According to r²SCAN, half-Heusler AsLiZn in F-43m, no. 216 (+1% uniaxial strain along [110]) has a calculated lowest direct bandgap of 1.173 eV. As measured, unstrained AsLiZn (F-43m) has a band gap of 1.51 eV (300 K, optical absorption edge).
According to HSE12s, Al2MgO4 spinel (+0.8% uniaxial strain along [110]) has a calculated lowest direct bandgap of 7.533 eV.
At the SCAN+rVV10 level, SbN in C2/m shows a calculated lowest direct bandgap of 1.670 eV.
At the r²SCAN level, ClF2Rb in R-3m, no. 166 (on the lattice of CsClF2) shows a calculated lowest direct bandgap of 4.104 eV.
According to HSE06, Ba2OP2Sr2 in I4/mmm, no. 139 (+2% biaxial strain in the (001) plane) has a calculated lowest direct bandgap of 1.306 eV, a total energy per atom referenced to zero strain of 7.836 meV per atom and an average in-plane stress (tensile positive) of 2.126 GPa.
At the DD-RSH-CAM level, CoSiV in F-43m, no. 216 (+1.6% biaxial strain in the (001) plane) shows a calculated lowest direct bandgap of 1.406 eV.
At the RS-DDH level, CaWO4 in I41/a (+2% uniaxial strain along [001], other dimensions held) shows a calculated lowest direct bandgap of 6.771 eV.
At the TASK level, SiGeS2Se2 in P-3m1 shows a calculated lowest direct bandgap of 0.954 eV.